DFT results

Q: What does r2SCAN give for Na3Cd4VS8 in P-4, #81?
A: The V/N is 26 Å³/atom.

Q: What does r2SCAN+rVV10 give for HfOsIrGa in F-43m, #216?
A: The volumetric mass density is 17.10 g/cc and the E_coh is 7.15 eV atom⁻¹.

Q: What does r2SCAN+rVV10 give for Al2BiAs in I-42d, #122?
A: The modulus of rigidity (G) is 34 GPa and the elastic modulus is 86 GPa.

Task: estimate the r2SCAN+rVV10 result for CoFeSe3 in P21/m, #11.
Answer: site magnetic moment (max.) 2.98 μ_B, magnetic polarization J 0.00 T, absolute spin polarisation at the Fermi level 0.00 % and ferromagnetic stabilization energy relative to the lowest competing magnetic order -236 meV per magnetic atom

Task: estimate the r2SCAN+rVV10 result for Zr2SnSe5 in Cm, #8.
Answer: modulus of rigidity (G) 18 GPa and elastic modulus 44 GPa

Q: What does r2SCAN+rVV10 give for Sn3O5Te in P2/m, #10?
A: The calculated E_g is 0.0 eV.

Task: estimate the r2SCAN+rVV10 result for Sc3Se5 in C2/m, #12.
Answer: ΔE_f -1.8 eV atom⁻¹

Q: What does r2SCAN give for Pt2Au2ZrO5 in Pmn21, #31?
A: The ΔE_f is -1.3 eV atom⁻¹.

Q: What does r2SCAN give for Ti4CoIr in P4/mmm, #123?
A: The ΔE_f is -0.5 eV atom⁻¹.

Task: estimate the r2SCAN result for Ir.
Answer: V/N 14 Å³/atom
Measurements on Ir (Fm-3m) find a volume of 14.15 Å³/atom (diffraction).

Task: estimate the HSEsol result for Ba3In2P4 in C2/c.
Answer: ΔE_f -1.0 eV atom⁻¹

Task: estimate the r2SCAN+U result for CoSnO3 in P63mc.
Answer: V/N 12 Å³/atom

Task: estimate the the learned potential PET-OMATPES, at its own relaxed structure and not DFT's result for Ba2NiGe2P5 in C2/m, #12.
Answer: V_0 (MLIP-relaxed structure) 22.98 Å³/atom, E_f (MLIP energies, MLIP-relaxed geometries) -0.593 eV atom⁻¹ and machine-learned force field energy above the hull of competing phases at MLFF-optimised geometries 152 meV atom⁻¹

Q: What does r2SCAN+U give for LaTi3O6 in C2/m, #12?
A: The ΔE_f is -3.3 eV atom⁻¹.

Task: estimate the r2SCAN result for the ordered K0.5Li0.5MgSb(10-12) surface in P-3m1, #164.
Answer: specific surface energy 0.4 J/m^2

Task: estimate the r2SCAN result for the Ba2Sr2MnFeTaWO12(211) surface in P-4, #81.
Answer: specific surface energy 1.1 J/m^2

Task: estimate the r2SCAN+U result for CuNi2CrO6 in P-1.
Answer: net magnetic moment μ 0.5 μB/atom

Q: What does PBEsol give for the (0001) surface of Hf2Ni9Sn in P-3m1 (no spin)?
A: The specific surface energy is 2.0 J/m^2.

Q: What does DD-RSH-CAM give for MgS in P-43m, #215?
A: The calculated E_g is 5.8 eV.

Q: What does r2SCAN give for Sc6O5 in C2/m, #12?
A: The volumetric mass density is 4.37 g/cc, the signed distance to the hull of all other phases (positive above) is 72 meV atom⁻¹, the E_coh is 6.34 eV atom⁻¹ and the D(E_F) is 0.47 per eV per atom.

Task: estimate the the RPA on the volume (on r2SCAN's orbitals) result for AlPO4 in I-4, #82.
Answer: V_0 (RPA) 15.44 Å³/atom
Experiment gives it a volume of 12.94 Å³/atom (diffraction).

Task: estimate the r2SCAN+rVV10 result for PbPaTe in I4/mmm, #139.
Answer: ΔE_f -0.6 eV atom⁻¹

Q: What does r2SCAN+rVV10 give for Ta3Te5 in P21/m?
A: The volumetric mass density is 9.34 g/cc, the signed distance to the hull of all other phases (positive above) is 29 meV atom⁻¹, the E_coh is 5.08 eV atom⁻¹ and the D(E_F) is 0.38 per eV per atom.

Q: What does r2SCAN give for NaMg4 in I-4?
A: The ΔE_f is 0.1 eV atom⁻¹.

Task: estimate the r2SCAN result for SrAg3GaSe4 in Pnma.
Answer: volumetric mass density 5.77 g/cc, signed distance to the hull of all other phases (positive above) 58 meV atom⁻¹ and E_coh 3.35 eV atom⁻¹

Q: What does r2SCAN give for NiBTe3 in P-1, #2?
A: The ΔE_f is -0.1 eV atom⁻¹.

Task: estimate the r2SCAN+DMFT at 600 K with a fixed double counting result for NbFeB in P-62m, #189 (double counting: fixed, bands: r2scan, kelvin: 600).
Answer: magnetic-ion PDOS normalized to the total DOS at the poorer DMFT gap edge (0 when the gap is absent or determined by a wide band) 0.00 %

Task: estimate the r2SCAN+rVV10 result for Rh2GeS5 in C2/c, #15.
Answer: net magnetic moment μ 0.0 μB/atom

Q: What does r2SCAN+U give for Cr12O17 in C2, #5?
A: The signed distance to the hull of all other phases (positive above) is 59 meV atom⁻¹.

Task: estimate the the RPA on the spins' coupling (on r2SCAN+U's orbitals) result for La5Cr5O14 in C2/c, #15.
Answer: energy of antiparallel relative to parallel spins in the random phase approximation -201 meV per magnetic atom

Q: What does r2SCAN+U give for FeScTaO5 in Cmc21, #36?
A: The ΔE_f is -3.0 eV atom⁻¹.

Task: estimate the r2SCAN result for TlPr2MnTe5 in C2/m, #12 (remark: 4f moments left out).
Answer: site magnetic moment (max.) 4.30 μ_B, magnetic polarization J 0.00 T and ferromagnetic stabilization energy relative to the lowest competing magnetic order -36 meV per magnetic atom